First-principles data

* C2H5AgN2O5 [P21, no. 4]: r2SCAN+SOC r2SCAN gap with the coupling 2.86 eV
* Ca2Cu6As5 [I4/mmm]: r²SCAN unscreened plasma energy of free electrons 3.30 eV, least unscreened plasma energy over polarisations 3.03 eV, lowest plasmon 15.37 eV, sunlight absorbed by an opaque piece 53 %, daylight through a 10 nm film 34 %, width of hyperbolic range 0.00 eV
* Y$_{2}$ZrPd$_{5}$Al$_{2}$ [P4/mbm]: r²SCAN plasma frequency 3.76 eV, rms Fermi velocity 4.02 ×10⁵ m/s, resistivity times mean free path 15.4 ×10⁻¹⁶ Ω m², lowest plasma frequency 2.90 eV, highest plasma frequency 5.07 eV, resistivity times mean free path along best axis 9.38 ×10⁻¹⁶ Ω m²
* CsNa$_{2}$CeBr$_{6}$ [R3]: HSE06 sizes of the largest moments within atomic spheres (Ce) 0.99 μB
* BaCu$_{8}$Mg$_{2}$V$_{6}$O$_{26}$ [Pm]: HSE06 calculated band gap 3.02 eV
* Sr$_{2}$Pd$_{3}$Ga$_{9}$ [C2/c]: r²SCAN volume 18.1 Å³ per atom
* cubic perovskite strontium ferrate(IV): HSE06 calculated band gap 0.00 eV; vs observed: SrFeO3 (Pm-3m): band gap = 0.0 eV (film, ellipsometry)
* Pt$_{3}$Cu$_{2}$Au [P$\bar{3}$m1]: r²SCAN plasma frequency 6.85 eV, rms Fermi velocity 7.86 ×10⁵ m/s, resistivity times mean free path 8.40 ×10⁻¹⁶ Ω m², lowest plasma frequency 5.08 eV, highest plasma frequency 7.58 eV, resistivity times mean free path along best axis 6.89 ×10⁻¹⁶ Ω m²